Computed values

- SnO (space group Cmce): DFT (LDA) reciprocal of the direction-averaged inverse hole effective mass 0.824 mₑ
- zinc-blende ZnS (space group F-43m): DFT-PBE volume per atom 20.2 Å^3/atom [observed: volume = 19.84 Å³/atom (diffraction)]
- YSc2In2N5 (space group R3m), biaxially strained by +2.4% in the (0001) plane, cell otherwise fixed: DFT (LDA) (remark: doubtful) E_strain 20.05 meV/atom
- Na2O (space group Pn-3m), pressure: 2 GPa: r2SCAN+D3(BJ) volume per atom 19.2 Å^3/atom [observed: Na2O (Fm-3m) at ambient pressure: volume = 14.25 Å³/atom (diffraction)]
- Ag2HgGe (space group F-43m): PBE+D3(BJ) min. optical phonon freq. at Γ (imag. as negative) 65.81 1/cm
- ordered Ti0.5Zr0.5O2 (space group Cmmm): PBE+U calculated minimum direct band gap 2.391 eV [observed: Ti0.5Zr0.5O2 (alloy, Pbcn): band gap = 3.65 eV (diffuse reflectance at room temperature)]
- Sc2InN3 (space group P-3m1), pressure: 3 GPa: DFT-PBE volume per atom 11.8 Å^3/atom
- KF (space group Fm-3m): DFT (LDA) (remark: without LO-TO splitting) maximum zone-center phonon frequency (no LO-TO splitting) 211 1/cm [observed: highest zone-centre phonon = 185.8 cm⁻¹]
- Hg5Zn3S7Se (space group P3m1): PET-OMat-S (machine-learned potential) min. optical phonon freq. at Γ (imag. as negative) 17.30 1/cm
- MgZnAl4O8 (space group F-43m): PW91 formation enthalpy -2.98 eV atom⁻¹
- LuInSn (space group Imma): DFT-PBE density of states within about 0.2 eV of the Fermi energy 0.516 states/eV per atom
- Bi2S3, sheet: DFT-r2SCAN (remark: without LO-TO splitting) maximum zone-center phonon frequency (no LO-TO splitting) 295 1/cm
- Ag4VO4 (space group I-4), -0.5% biaxial strain in the (100) plane: PET-OMat-S (machine-learned potential) E_strain 0.197 meV/atom, avg. in-plane stress (+ = tension) -0.430 GPa
- NaLa2FeO6 (space group R-3): vdW-DF-cx calculated band-gap energy 0.77 eV
- Mg5ZnO6 (space group P31m), (10-10) plane strained biaxially by +2%: DFT-r2SCAN (remark: doubtful) reciprocal of the direction-averaged inverse hole effective mass 1.556 mₑ
- ZrN (space group P6_3/mmc), [0001] axis strained uniaxially by -0.5%: DFT-PBEsol density of states within about 0.2 eV of the Fermi energy 0.359 states/eV per atom, Fermi velocity averaged over the Fermi surface 4.675 10⁵ m/s, E_strain 0.526 meV/atom, uniaxial tensile stress (negative in compression) -2.679 GPa